Within BEEF-vdW, GeSi2Te5 in No. 14 (compare: mixture) (remark: relaxed again to an a axis 6% longer than its try's) is found to have an energy of formation ΔE_f at the BEEF-vdW level of -0.045 eV atom⁻¹, a σ(ΔE_f) over the BEEF-vdW ensemble of 0.066 eV atom⁻¹, an ensemble error estimate for the energy with respect to the mixture of competing phases of 13 meV per atom and a proportion of ensemble members predicting it to be more stable than the competing-phase mixture of 14 %.
Within r2SCAN meta-GGA, bismuth niobate (BiNbO4) in No. 9 is found to have a magnetic moment of 0.0 μ_B/atom.
Mn3Be in No. 223 was studied in r2SCAN meta-GGA, where its atomic volume equals 12 Å³ per atom.
Li2AuSb in No. 216 was studied in r2SCAN+rVV10, where its heat of formation equals -0.6 eV atom⁻¹.
MgMoO3 in No. 63 was studied in r2SCAN+U, where its heat of formation equals -2.2 eV atom⁻¹.
Within r2SCAN+rVV10, ScTi4P5 in R-3m is found to have a heat of formation of -1.4 eV atom⁻¹.
LiCoPd2 in P-6m2 was studied in PBEsol, harmonic, where its lowest Γ-point optical phonon frequency (PBEsol, negative if imaginary) equals 70 1/cm, its ω_max(Γ) (PBEsol, no NAC) equals 409 1/cm, its min ω_ph(q) over cell-doubling q (PBEsol, < 0 if imaginary) equals 29 1/cm, its most negative imaginary-mode wavenumber calculated with the PBEsol functional (0 if none) equals 0 1/cm, its maximum phonon frequency (PBEsol) equals 461 1/cm and its ⟨ω_ph⟩ from PBEsol equals 199 1/cm.
SrZnTe2 in P42/mmc was studied in r2SCAN meta-GGA, where its magnetic moment equals 0.0 μ_B/atom.
KCaFeRu3P4 in Pmm2 was studied in r2SCAN meta-GGA, where its magnetic moment equals 0.0 μ_B/atom.
Within r2SCAN meta-GGA, pyrite-type germanium dioxide is found to have a ρ_calc of 6.72 g/cm³, a ΔE vs. competing phases of 238 meV per atom and a cohesive energy (E_coh) of 4.77 eV atom⁻¹. When GeO2 (phase not stated) is measured, the density is 4.228 g/cm³ (given as specific gravity). When GeO2 (rutile, P42/mnm) is measured, the cohesive energy is 340.9 kcal/mol.
HfPdSi in Pnma was studied in r2SCAN meta-GGA, where its shear modulus G equals 101 GPa and its Young's modulus E equals 256 GPa.
chalcopyrite AgInS2 in I-42d was studied in HSE06 hybrid DFT, where its calculated bandgap energy equals 1.5 eV. In the lab, AgInS2 (I-42d) shows a band gap of 1.87 eV (chalcopyrite, direct).
Within r2SCAN+U+rVV10, TiAsO3 in No. 2 is found to have an atomic volume of 14 Å³ per atom.
boron phosphide (BP) in No. 186 was studied in HSE06 hybrid DFT, where its calculated direct band gap equals 3.78 eV. Experiment gives BP (F-43m) a smallest direct gap of 4.25 eV (film, photo- and electroreflectance).
Within r2SCAN+rVV10, RuO3 in R-3c is found to have an atomic volume of 11 Å³ per atom.
CrFe2NiB4 in No. 51 was studied in r2SCAN meta-GGA (remark: the magnetic order is undecided), where its magnetic moment equals 0.6 μ_B/atom.